DFT results

* Co14 Fe1 Mn1 in Cmmm: r2SCAN meta-GGA shear modulus 105 GPa, Young's modulus 269 GPa
* Rb3Bi2I6Br3 in P21/c, (001) surface: r²SCAN+rVV10 surface energy 0.14 J/m²
* Be1 Cd1 S2 in Pna21: r2SCAN meta-GGA net magnetic moment 0.00 μB per atom
* Ti15Sn8GeO48 in C2: r²SCANh net magnetic moment 0.00 μB per atom
* HfTaSe in P4/nmm: r²SCAN+D4 bulk modulus 65 GPa
* Fe19Si12O48 in P-1: r2SCAN meta-GGA net magnetic moment 0.05 μB per atom
* galena (PbS) in Fm-3m: r2SCAN meta-GGA formation energy -0.67 eV per atom [measured: formation enthalpy = -98.3 kJ/mol (rocksalt, 300 K)]
* FePd6Au in P4/mmm, (112) surface: r2SCAN meta-GGA (remark: on (112), with the saddle 0.71 eV below the gas) barrier to splitting gaseous H2S in r2SCAN 0.00 eV
* Ca7 O32 Sn1 Zn24 in P1: B3LYP calculated band gap 1.66 eV
* Al1 Cu1 S1 Se1 in Cc: r2SCAN meta-GGA density 4.20 g/cm³, energy above competing phases 5 meV/atom, cohesive energy 4.10 eV/atom
* Cd9 Mg15 Se16 Te8 in P1, spin-paired calculation: HSEsol volume 28.6 Å³ per atom
* Ge3 Hf3 Ta2 in P63/mcm: DFT (PBEsol) shear modulus 63 GPa, Young's modulus 168 GPa
* Sc2CuGa3 in Pmm2: r²SCAN+rVV10 formation energy -0.61 eV per atom
* olivine-type Mg2GeS4, wavelength: 589: HSE06 hybrid DFT refractive index at 589 nm on HSE06's bands 2.30, birefringence at 589 nm on HSE06's bands 0.115
* antiperovskite Ca3BiN in Pm-3m, no spin: r²SCAN+rVV10 volume 23.1 Å³ per atom [measured: Ca3BiN (Pm-3m): volume = 23.36 Å³/atom (diffraction)]
* Cu1 Ga1 Zr1 in P63/mmc: r2SCAN meta-GGA density 7.55 g/cm³, energy above competing phases 25 meV/atom, cohesive energy 4.63 eV/atom, states at Fermi level 0.75 per eV per atom